[revTPSS] CsCu4S3 in P4/mmm: calculated E_gap = 0.0 eV
[HSE06+BSE] trigonal Ba1 Ca2 S3 in P-3m1, no. 164: n(589 nm) with excitonic effects = 2.444
[HSE] TaMnIr2 in I-4m2 (remark: not the ground state): density of electronic states g(E) within roughly 0.2 eV on either side of the Fermi level = 0.503 states/eV per atom, spin polarization around the Fermi energy = -18.28 %, VRH shear modulus G = 78.53 GPa, VRH Young's modulus = 213.2 GPa, c11 = 323.4 GPa, c12 = 279.0 GPa
[HSE] tetragonal Co1 Ru1 Sc2 in P4/mmm, no. 123: calculated E_gap = 0.0 eV
[r²SCAN] orthorhombic Hf1 Pd2 Ti1 W2 in Imm2, no. 44: lowest zone-center optical phonon frequency (negative if imaginary) = -28.21 cm-1
[GGA-PBEsol] tetragonal Co1 Cu1 Si2 Sr2 in P-4m2, no. 115: c13 = 20.34 GPa, c33 = 22.75 GPa, c44 = 21.69 GPa, largest atomic spin magnetic moment = 0.256 μ_B, VRH Poisson's ratio = 0.195, speed of sound (longitudinal, polycrystalline) = 3.617 km/s
[HSEsol] orthorhombic N2 Os1 in Pnnm, no. 58 (remark: without LO-TO splitting): ω_max(Γ) = 986 cm-1
[r²SCAN] rhombohedral Cr1 Rb1 S2 in R3m, no. 160, (10-10)-plane biaxial strain: -2%: mean atomic volume = 21 Å^3/atom
[GGA-PBEsol] C16 Zr2Ni: mean atomic volume = 18 Å^3/atom [measured: volume 18.32 Å³/atom (diffraction)]
[HSE12] tetragonal Ca2 Hg1 N1 Sb1 in P4/mmm, no. 123: bulk elastic modulus = 67 GPa
[MEAM (force field)] B2 NiMn, +1.6% [110] uniaxial strain: ΔE vs. the undeformed cell = -3.589 meV atom⁻¹, uniaxial normal stress (compression negative) = -2.344 GPa
[r²SCAN] monoclinic Hg5 Mg1 S5 Se1 in Cm, no. 8: E_form = -0.5 eV per atom